First-principles data

| Compound | Space group | experimental value | Method | Atomic volume [Å³ per atom] |
|---|---|---|---|---|
| WCoP | Pnma | - | GGA-PBE | 12.2 |
| CeOs4B4 | P4_2/nmc | - | r2SCAN meta-GGA | 12.0 |
| CaAg2 | P6/mmm | CaAg2 (Imma): volume = 23.05 Å³/atom (diffraction) | r2SCAN meta-GGA | 23.3 |
| Cs2AuBr | Fm-3m | - | GGA-PBE | 42.4 |